Computed values

Compound	Space group	System	Functional	Remark	Result	measured
Be4CdS3Te2	Imm2	-	PBEsol	-	volume 19.1 Å³ per atom	-
triclinic copper tungstate	-	-	optPBE-vdW	-	density of states within about 0.4 eV of the Fermi level 0.225 states/eV per atom; spin polarisation near the Fermi level -29.96 %; largest spin moment on one atom 0.609 μB	ordered moment 0.67 μB (for Cu)
ordered Ga0.5Al0.5P0.5Sb0.5	P3m1	-	LDA	-	elastic constant C44 30.13 GPa; Poisson's ratio (Hill average) 0.268; Vickers hardness (empirical estimate) 5.475 GPa; longitudinal speed of sound in a polycrystal 5.139 km/s; transverse speed of sound in a polycrystal 2.891 km/s; elastic Debye temperature 332.6 K	-
Zn4NbTi	F-43m	-	r²SCAN	-	calculated band gap 0.00 eV	-
C4H8N2O4	C2/m	at 6 GPa	HSE06+D3	-	lattice constant a 8.165 Å; lattice constant b 10.23 Å; lattice constant c 3.539 Å; density 1.763 g/cm³; mean distance to the nearest neighbour 1.120 Å; shortest distance from N to its first shell of neighbours 1.025 Å	C4H8N2O4 (C2/m): a = 8.205, b = 10.506, c = 4.146 Å (X-ray diffraction, on the paper's own axes)
Sr8Te3SeH8	C2/m	-	r²SCAN	doubtful: it includes the strain energy of another functional's geometry	energy of formation -1.21 eV per atom	-
cobalt antimonate	P-31m	-	B3PW91	-	calculated band gap 2.79 eV	CoSb2O6 (P42/mnm): optical gap 1.82 eV (powder, UV-visible spectroscopy)
CrOs3	Pmmn	-	PBEsol	-	volume 13.3 Å³ per atom	-